First-principles data

According to PET-OMat-S (machine-learned potential), Tl2NiH4 (space group I4/mmm) has a volume per atom of 15.0 Å^3/atom.
At the PBEsol level, the hafnium gallium oxide Hf₄GaO₈ (space group F-43m, no. 216) shows a volume per atom of 14.8 Å^3/atom.
Experimentally, NiWO4 (P2/c) at ambient pressure has a volume of 10.65 Å³/atom (diffraction). At the r²SCAN level, wolframite NiWO₄ (at p = 6 GPa) shows a volume per atom of 10.3 Å^3/atom.
According to MACE-MPA-0 (machine-learned potential), Pd₃Al intermetallic (space group Pm-3m, no. 221) has a volume per atom of 15.0 Å^3/atom.
According to r²SCAN, Cu2CaGeS2Te2 (space group P1) has a volume per atom of 24.3 Å^3/atom.
According to PET-OMAD-S (machine-learned potential), Mg₃Y₄Ga intermetallic (space group P4/mmm, no. 123) has a volume per atom of 25.3 Å^3/atom.
At the PBEsol level, CdMg₇S₆Se₂ (space group P3m1, no. 156) ((0001)-plane biaxial strain: +2%) shows a volume per atom of 24.2 Å^3/atom.
Measurements on unstrained IrO2 (P42/mnm) find a volume of 10.68 Å³/atom (diffraction). At the r²SCAN level, pyrite-type IrO₂ ((001)-plane biaxial strain: -1.5%) shows a volume per atom of 9.7 Å^3/atom.
According to MACE-MPA-0 (machine-learned potential), Sr₂IrAl₂ intermetallic (space group C2/m, no. 12) has a volume per atom of 27.0 Å^3/atom.
At the MACE-MPA-0 (machine-learned potential) level, the scandium nickel tin germanide Sc₄Ni₆SnGe₃ (space group Pm, no. 6) (at p = 3 GPa) shows a volume per atom of 15.2 Å^3/atom.
According to PBEsol, the palladium indium mercury selenide Pd₁₀InHgSe₂ (space group I4/mmm, no. 139) ((001)-plane biaxial strain: +1%) has a volume per atom of 16.2 Å^3/atom.
According to MACE-MPA-0 (machine-learned potential), CrTi2NbN4 (space group R3m) has a volume per atom of 9.6 Å^3/atom.